Simulation summary

As measured, Nb3Pt (Pm-3n) has a volume of 17.16 Å³/atom (diffraction). Calculations on A15 Nb3Pt (space group No. 223) with r2SCAN yield a volume of 17.3 A^3/atom.